SnGa6O10F2 in C2/m, (001) face / r2SCAN+rVV10 / semilocal ionisation potential IP = E_vac − E_V: 10.29 eV / EA (semi-local DFT): 7.52 eV
Na2MgCl4 in Fd-3m / r2SCAN+rVV10 / density: 2.12 g/cm³ / E_hull (compound itself excluded from the hull): 39 meV atom⁻¹ / E_coh per atom: 3.48 eV atom⁻¹
Zn7SrGe8As16 in P-4 / DFT-HSE06 / density: 5.07 g/cm³ / E_hull (compound itself excluded from the hull): 82 meV atom⁻¹
Bi3La2Sr in P-3m1 / r2SCAN+rVV10 / formation energy: -1.13 eV atom⁻¹
Nb10Co2Pt3 in Pnnm / DFT-r2SCAN / cell volume per atom: 16.4 A^3/atom
ZnCdHg2S4 in P2, neutral Zn monovacancy (V_{Zn}), zinc-rich environment / DFT-r2SCAN / formation enthalpy: 3.79 eV
AlZr6Ge in Fm-3m / DFT-r2SCAN / mean formation energy of a set of vacancies: 1.61 eV
Ga8Pt3Tm3 in Immm, (001) face / DFT-r2SCAN / surface energy σ: 1.33 J m-2
ZrHf3N4 in P63/mmc / DFT-HSE06 / calculated band-gap energy: 0.00 eV
CuPt4Ni in P3m1 / DFT-r2SCAN / shear modulus of elasticity: 79 GPa / elastic modulus: 214 GPa
AgGaTeSe in I212121 / r2SCAN+rVV10 / cell volume per atom: 27.3 A^3/atom
Re2MoAs7 in Fmm2 / r2SCAN+rVV10 / total magnetic moment per atom: 0.00 μB/atom
Nb2S5 in P321 / r2SCAN+D4 / total magnetic moment per atom: 0.00 μB/atom
Pb3O2(OH)2 in R3c, (11-20) surface / HSE06, as a correction to r2SCAN+rVV10 / HSE06-calculated ionization energy (IE): 5.34 eV / HSE06 electron affinity: 2.38 eV
CuTe in P4/nmm / r2SCAN+rVV10 / cell volume per atom: 22.7 A^3/atom [observed: CuTe (Pmmn): volume 21.37 Å³/atom (diffraction)]
Au6NiLi in Pmmm, (101) face / RPBE / RPBE adsorption energy of H: 0.05 eV